Computed values

| crystal | symmetry | system | theory | remark | result | measured |
|---|---|---|---|---|---|---|
| FeP | I41md | - | r2SCAN meta-GGA | - | density of states within about 0.2 eV of the Fermi level 0.345 states/eV per atom; mean Fermi velocity 4.639 10⁵ m/s; spin polarisation near the Fermi level -1.60 %; largest spin moment on one atom 1.547 μB | FeP (Pnma): ordered moment = 0.37 μB (for Fe, 4.2 K, Fe II site) |
| AlB4N5 | R3m | - | r2SCAN meta-GGA | - | volume 6.8 Å³/atom | - |
| Sr2Mn2OTe2F2 | I4/mmm | in the unit cell of Sr2Mn2OSe2F2 | r2SCAN meta-GGA | - | net moment 0.00 μB/atom | - |
| stibnite Sb2S3 | Pnma | ε_[001] = +2%, uniaxial | HSE06+D3 | - | longest distance from Sb to its first shell of neighbours 2.811 Å; mean transverse strain -0.488 % | - |
| Mn2CuGe | P4/mmm | - | DFT (PBEsol) | - | density of states within about 0.2 eV of the Fermi level 0.477 states/eV per atom; mean Fermi velocity 3.488 10⁵ m/s; spin polarisation near the Fermi level -18.10 %; shear modulus (Hill average) 84.59 GPa; Young's modulus (Hill average) 217.9 GPa; elastic constant C11 243.2 GPa | - |
| ScTi2Zn6 | P6/mmm | - | TM | - | density of states within about 0.2 eV of the Fermi level 0.786 states/eV per atom | - |
| HgZn2S3 | Cm | - | r2SCAN meta-GGA | - | volume 21.6 Å³/atom | - |
| CuSn2 | Fm-3m | in the unit cell of PdSn2 | HSE06 hybrid DFT | doubtful | density of states within about 0.2 eV of the Fermi level 0.464 states/eV per atom; mean Fermi velocity 11.52 10⁵ m/s | - |
| Lu2NbPO8 | P-42m | - | DFT (PBEsol) | - | mean electronic relative permittivity 4.515; long-wavelength refractive index (mean over directions) 2.125; birefringence (extraordinary less ordinary index) 0.098 | - |
| Sr2K2NiO2Te2 | I4/mmm | - | r²SCAN+rVV10 | not the ground state | calculated band gap 0.00 eV | - |
| ordered Sr2Mg0.5Cd0.5PAs | Pm | - | r2SCAN meta-GGA | - | energy of formation -1.13 eV/atom | - |
| CuAl | P2/m | - | r²SCAN+SOC | - | volume 13.2 Å³/atom | CuAl (C2/m): volume = 14.03 Å³/atom (diffraction) |
| ordered In0.5Al0.5P0.375As0.625 | Cm | - | r2SCAN meta-GGA | - | mean electron mass 0.11 m_e | - |
| TiTeS | Cm | - | r²SCAN+D3(BJ) | - | highest zone-centre vibration of the computed cell 375.2 cm⁻¹ | - |
| Ag4HClBr2 | P2/m | - | DFT (PBEsol) | - | density of states within about 0.2 eV of the Fermi level 0.027 states/eV per atom | - |
| Mo3S3Se2Te | P3m1 | ε_[1-100] = -0.8%, uniaxial | BEEF-vdW | - | volume 21.5 Å³/atom | - |